When Mo2IrAg2Pt3 in Pmm2 (-1% uniaxial strain along [001]) is calculated with hybrid DFT (HSE06), the atomic volume is 15.2 Å^3/atom.
When Mn3B4 in Immm (at 16 GPa) is calculated with SevenNet-l3i5 (machine-learned potential), the atomic volume is 7.5 Å^3/atom. Experimentally, Mn3B4 (Immm) at ambient pressure has a volume of 8.24 Å³/atom (diffraction).